First-principles data

Within BEEF-vdW, hcp Cu in P63/mmc is found to have a volume per atom of 12.3 Å³ per atom. In experiments on Cu (Fm-3m), the volume is 11.81 Å³/atom (diffraction).

Within r2SCAN, Ti₂PtAg in #123 is found to have a volume per atom of 15.9 Å³ per atom.

Within MACE-MPA-0+D3(BJ) (machine-learned potential), AgHg2InSe3S in Cm is found to have a volume per atom of 27.7 Å³ per atom.

Within PET-OMAD-S (machine-learned potential), Cu₂SnGeP₄ in #82 is found to have a volume per atom of 19.5 Å³ per atom.

Within SevenNet-l3i5 (machine-learned potential), LaAgMo₂O₈ in #82 ((001) plane strained biaxially by -1.5%) is found to have a volume per atom of 14.3 Å³ per atom.

Within LDA, PdSiS₄ in #2 is found to have a volume per atom of 17.5 Å³ per atom.

Within r2SCAN, Pt₅GeSi₃ in #38 is found to have a volume per atom of 15.6 Å³ per atom.

Within r2SCAN, Co₂SnGe₂ in #164 is found to have a volume per atom of 15.2 Å³ per atom.

Within HSE12, Cu₂As in #225 is found to have a volume per atom of 15.4 Å³ per atom. When Cu2As (P4/nmm) is measured, the volume is 14.21 Å³/atom (diffraction).

TaNb₂N₃ in #194 was studied in vdW-DF3-opt2, where its volume per atom equals 10.6 Å³ per atom.

MnFeNi10 in C2/m was studied in MEAM (force field), where its volume per atom equals 11.2 Å³ per atom.

Within optB88-vdW, TaMoNb4W6 in I4/mmm is found to have a volume per atom of 16.8 Å³ per atom.

half-Heusler TiPtGe in #216 (P = 10 GPa) was studied in r2SCAN, where its volume per atom equals 16.7 Å³ per atom.

Within mBEEF, YScO₄ in #8 (P = 6 GPa) is found to have a volume per atom of 11.5 Å³ per atom.

Zr₂Mo₂C₃ in #166 was studied in PET-OMat-S (machine-learned potential), where its volume per atom equals 12.8 Å³ per atom.

Pb₃CdSe₂Te₂ in #166 was studied in r2SCAN+rVV10, where its volume per atom equals 29.7 Å³ per atom.